DFT results

compound  symmetry  method  total (electronic + ionic) dielectric constant  observed
TiV2O6  C2/m, no. 12  r²SCAN+U, with HSE06's ε∞  28  -
Hf3Ti2GeO12  I41/a  DFT (r2SCAN)  28  -
CoTiNb2O8  C2, no. 5  r²SCAN+U, with HSE06's ε∞  95  -
Hf3SnO8  P-43m, no. 215  DFT (PBEsol)  34  Hf3SnO8 (alloy, Pbcn): static permittivity 13 (dielectric measurement)
Al2TiO5  P-1, no. 2  DFT (r2SCAN)  15  -
KN3H  P1, no. 1  hybrid DFT (HSE06)  6  -
α-MnS  Fm-3m, no. 225  r²SCAN+rVV10, with HSE06's ε∞  21  static permittivity 20 (powder, analysis of reststrahlen reflectance)
MgNiO2  P4/mmm, no. 123  r²SCAN+U, with HSE06's ε∞  10  -
Cr4Ti5GeO18  P1, no. 1  HSEsol  23  -
HfP2O7  P212121  DFT (r2SCAN)  8  -
Ca2Nb2O7  Pna21, no. 33  DFT (r2SCAN)  81  Ca2Nb2O7 (P21): static permittivity 45 (298 K, approximate, at 50 MHz)
Sb2S3  R-3m  r²SCAN+rVV10  148  Sb2S3 (stibnite, Pnma): static permittivity 15 (in the basal plane, 298 K, at 1 kHz)